In the lab, CaSiN2 (Pbca) shows a volume of 12.11 Å³/atom (150 K, diffraction).
Q: What does DFT-r2SCAN give for CaSiN2 [Pbca]?
A: The mean atomic volume is 12.0 Å^3/atom.

Task: estimate the DFT-HSE06 result for monoclinic As₄Ga₃GeKLa₂O₂ [P2₁/m, monoclinic].
Answer: mean atomic volume 22.8 Å^3/atom

Task: estimate the DFT-r2SCAN result for orthorhombic B₈Be₂Ti₅ [Cmmm, orthorhombic].
Answer: mean atomic volume 9.0 Å^3/atom

Task: estimate the DFT-r2SCAN result for Zr3Be2Ge2 [Immm].
Answer: mean atomic volume 16.4 Å^3/atom

Task: estimate the r2SCAN+U result for tetragonal HfO₈PbV₂ [I4̄, tetragonal].
Answer: mean atomic volume 11.9 Å^3/atom

Q: What does DFT-HSE06 give for La4Bi2Mn2O4Te [I4/mmm]?
A: The mean atomic volume is 22.6 Å^3/atom.

Q: What does r2SCAN+U give for Tb2Ni2O7 [Fd-3m]?
A: The mean atomic volume is 10.8 Å^3/atom.

Task: estimate the DFT-r2SCAN result for hexagonal B₄Mo₂PSc [P6̄m2, hexagonal].
Answer: mean atomic volume 10.5 Å^3/atom